NiCd (Fd-3m): calculated and measured properties

### Volume
| source | value | notes |
|---|---|---|
| r2SCAN | 15.23 Å³/atom | calculated |
| experiment | 15.39 Å³/atom | diffraction |
| experiment | 15.41 Å³/atom | 293 K, diffraction |